| crystal | symmetry | system | theory | remark | result | experiment |
|---|---|---|---|---|---|---|
| Ti7In | Fm-3m | - | PET-MAD-S 1.6 (machine-learned potential) | without LO-TO splitting | highest phonon wavenumber at q = 0 (without LO–TO splitting) 235 cm^-1 | - |
| Li2RaSiSe4 | I-42m | - | HSE06 | - | theoretical energy band gap 3.00 eV | - |
| Li4Ba3SrP4 | C2/m | - | LDA | - | bulk elastic modulus 47 GPa | - |
| KRhSe2 | R3m | -1.5% biaxial strain in the (0001) plane | HSE12 | - | cell volume per atom 22.4 Å³/atom | - |
| Sn7S5SeTe | R3m | - | PBEsol | - | formation energy -0.43 eV/atom | - |
| Cs3Au2Cl | Immm | - | vdW-DF3-opt1 | - | cell volume per atom 42.7 Å³/atom | - |
| rock-salt PbTe | Fm-3m | +2.25% uniaxial strain along [110] | PBEsol | without LO-TO splitting | highest phonon wavenumber at q = 0 (without LO–TO splitting) 45 cm^-1 | unstrained PbTe (rock salt, Fm-3m): highest zone-centre phonon 18 cm⁻¹ (5 K, optical spectroscopy) |
| Ti6Sn2O | P-3m1 | - | r²SCAN | - | formation energy -0.95 eV/atom | - |
| InAl3P2SbAs | Amm2 | at 4.5 GPa | PET-MAD-S 1.6 (machine-learned potential) | - | frequency of the lowest Γ-point optical mode (negative values denote imaginary frequencies) 30.62 cm^-1 | - |
| CdSnGeZnO4 | Pm | +3% shear strain between [010] and [001] | PBEsol | - | frequency of the lowest Γ-point optical mode (negative values denote imaginary frequencies) 62.20 cm^-1 | - |
| Ga6N2P3As | P3m1 | - | PBEsol+D3(BJ) | - | cell volume per atom 17.5 Å³/atom | - |
| Zr3Au2Cd | P4/mmm | - | r²SCAN | - | density of electronic states g(E) within roughly 0.2 eV on either side of the Fermi level 0.984 states/eV per atom; Drude plasma energy ħω_p averaged over directions 5.855 eV; Drude plasma frequency for light polarized in the basal plane 6.356 eV; ħω_p,c 4.696 eV; bulk resistivity × MFP, directional mean 7.958 10⁻¹⁶ Ω m²; bulk resistivity × MFP, basal plane 6.657 10⁻¹⁶ Ω m² | - |
| WC-type NbN | - | -2% uniaxial strain along [11-20] | PBEsol | - | density of electronic states g(E) within roughly 0.2 eV on either side of the Fermi level 0.113 states/eV per atom; strain energy 7.372 meV per atom; uniaxial stress σ (positive in tension) -11.06 GPa | - |
| NaBiS2 | R-3m | on the lattice of CuBiS2 | HSE06 | - | theoretical minimum direct energy gap 2.564 eV | NaBiS2 (alloy, Fm-3m): band gap 1.4 eV (nanostructure, optical absorption) |
| RuGe2 | Pnnm | - | r²SCAN | - | theoretical energy band gap 0.00 eV | - |
| V4Ni | C2/m | +1.5% biaxial strain in the (001) plane | r²SCAN | - | cell length a 12.17 Å; lattice constant b 4.346 Å; c-axis lattice parameter 2.431 Å; density ρ 6.831 g/cm3; average distance from each atom to its closest neighbor 2.431 Å; shortest Ni–neighbor distance in the first coordination shell 2.431 Å | - |
| Y2AuCu | Amm2 | - | PBEsol | - | frequency of the lowest Γ-point optical mode (negative values denote imaginary frequencies) 98.55 cm^-1; e-ph coupling constant 0.390; conduction-electron mean free path at 300 K 5.184 nm | - |
| GaAlSe3 | R3c | on the lattice of GaAlS3 | HSE06 | - | theoretical energy band gap 1.72 eV | - |
| MgSc2Se4 | R-3m | - | PET-OMat-S+D3(BJ) (machine-learned potential) | - | C11 53.86 GPa; C12 26.08 GPa; C13 24.08 GPa; C33 41.79 GPa; C44 -29.68 GPa | - |
| ZnNbF6 | P312 | at 10 GPa | r²SCAN | - | cell volume per atom 11.2 Å³/atom | - |
| MnRh2Ga | Fm-3m | +0.75% uniaxial strain along [001] | MACE-MPA-0 (machine-learned potential) | without LO-TO splitting | highest phonon wavenumber at q = 0 (without LO–TO splitting) 207 cm^-1 | - |
| Cd6Te5Se | Cm | - | LDA | doubtful: the gap is so narrow that the bands may be inverted | hole conductivity effective mass (directional harmonic mean) 0.092 mₑ | - |
| CsRbV2N4 | F-43m | - | PBEsol+SOC | - | cell volume per atom 17.6 Å³/atom | - |
| CoWMo6 | C2/m | - | HSE06 | not the ground state | theoretical energy band gap 0.00 eV | - |